GGA-PBE predicts that Sc2Pb(10-10) surface (space group P63/mmc, hexagonal) (slab thickness = 13.3 Å) has an electron work function of 3.52 eV.
PW91 predicts that Zr2NC(11-20) surface (space group R-3m, rhombohedral) (slab thickness = 6.5 Å) has an electron work function of 2.78 eV.
DFT-LDA predicts that wurtzite GaAs(10-10) surface (space group P63mc, hexagonal) (slab thickness = 3.4 Å) has a specific surface energy of 0.59 J/m^2. Measurements on GaAs (F-43m) find a surface energy of 0.76 J/m² ((110) face, fracture surface energy).
GGA-PBEsol predicts that an oxygen dopant on a nitrogen site (site 2 of 2) in beta-Si3N4 (6.25% O substitution) has a lattice constant a of 7.602 Å, a unit cell dimension c of 2.974 Å, a mean dopant–neighbour distance over the 3 closest atoms of 1.809 Å and a lattice volume change on a per-atom basis of 0.683 %.
DFT-LDA gives the (11-20) surface of Ge3Si (space group R3m) (12.0 Å film, hydrogen-capped) an electron affinity (EA) of 3.67 eV.
GGA-PBE gives a boron dopant on a carbon site in rock salt SiC (space group Fm-3m, cubic) (substituted fraction x = 1/27) a density of electronic states g(E) within roughly 0.4 eV on either side of the Fermi level of 0.154 states/eV per atom.
PBE+D3(BJ) gives a tin dopant on a gallium site in CuGaSe2 (space group P3m1, trigonal) (substituted fraction x = 1/9) a density of electronic states g(E) within roughly 0.4 eV on either side of the Fermi level of 0.156 states/eV per atom.
rev-vdW-DF2 predicts that Ga4SeS3 (space group Cm, monoclinic) has an electron effective mass of 0.17 m_0.
GGA-PBE predicts that the (11-20) surface of Ag2GaAlO4 (space group P-3m1) (7.4 Å film) has a specific surface energy of 0.95 J/m^2.
SevenNet-l3i5 (machine-learned potential) gives CuHfZr (space group C2/m, monoclinic) (remark: doubtful: it relaxed to a cell whose proportions differ from the given one's by over 8%) a Voigt–Reuss–Hill shear modulus of 17.78 GPa, a VRH-averaged elastic modulus E of 50.18 GPa, an ω_max(Γ) of the simulation cell of 190.8 cm⁻¹ and an energy of mixing ΔE_mix (reference states: CuZr2 and CuHf2, both in space group C2/m) of 5.747 meV atom⁻¹.
GGA-PBEsol predicts that Sb substituting for Sn in SnSi5Ge6 (space group C2) (1 in 4) has a substitutional energy of 0.59 eV.
rev-vdW-DF2 gives Al substituting for Cd in Mg2CdZnTe4 (space group P3m1) (1 in 4) (remark: doubtful: it includes the strain energy of another functional's geometry) a substitutional energy of 0.89 eV.
GGA-PBE gives the (11-20) surface of CuFeOSe (space group P3m1) (5.2 Å film) (remark: not the ground state) a nearest-neighbor distance averaged over all atoms of 2.023 Å, a z_max − z_min of the slab's atomic positions of 4.564 Å and a minimum interatomic distance of 1.819 Å.
GGA-PBE predicts that GaB2As3 (space group Imm2, orthorhombic) has a volume per atom of 16.8 A^3/atom.
r²SCAN predicts that a neutral Pt vacancy in Fe9CoPt2 (space group P2/m) (24-atom cell) (remark: doubtful: a label or description may not fit the structure that was computed) has a mean radial shift ⟨Δr⟩ of the defect's first neighbours (negative if inward) of -0.067 Å.
r2SCAN+rVV10 gives Pb2SeS (space group P4/mmm, tetragonal) a computed band gap of 0.45 eV. Measurements on PbS0.5Se0.5 (alloy, Fm-3m) find a band gap of 0.33 eV (300 K).
rev-vdW-DF2 predicts that a free-standing 2D crystal of GeCrTe3 (space group R-3, rhombohedral) (1-layer slab) has a cleavage energy E_cl of 0.32 J/m^2.
RPBE predicts that a lead dopant on an indium site (site 1 of 2) in In2GaAlN4 (space group I-4, tetragonal) (substituted fraction x = 1/8) (remark: doubtful) has a total magnetic moment per cell of 0.108 μB and a maximum local spin moment of 0.016 μB.
r²SCAN predicts that Lu2Si4TaNbO16 (space group P-4m2, tetragonal) (remark: doubtful: it includes the strain energy of another functional's geometry) has a ΔE_f of -3.25 eV per atom.
rSCAN predicts that Cu3TeS3Cl (space group R3m) (remark: doubtful: it includes the strain energy of another functional's geometry) has a ΔE_f of -0.33 eV per atom.
revPBE+D3(BJ) predicts that Ca2Au2Pb (space group P4/mbm, tetragonal) has a density of electronic states g(E) within roughly 0.4 eV on either side of the Fermi level of 0.442 states/eV per atom.
GGA-PBE gives a neutral tungsten self-interstitial in WMoS4 (space group P-6m2, hexagonal) (24-atom cell, chemical potentials of the pure elements) (remark: doubtful: it includes the strain energy of another functional's geometry) a defect formation energy of 3.08 eV.
r2SCAN+D3(BJ) gives a neutral phosphorus-site vacancy in Ga3PAs2 (space group P3m1, trigonal) (24-atom cell, chemical potentials of the pure elements) (remark: doubtful: it includes the strain energy of another functional's geometry) a defect formation energy of 3.60 eV.
GGA-PBE predicts that a sodium dopant on a strontium site in Sr2TiTaO6 (space group P4/mmm, tetragonal) (substituted fraction x = 1/8) (remark: doubtful) has a density of electronic states g(E) within roughly 0.4 eV on either side of the Fermi level of 0.196 states/eV per atom.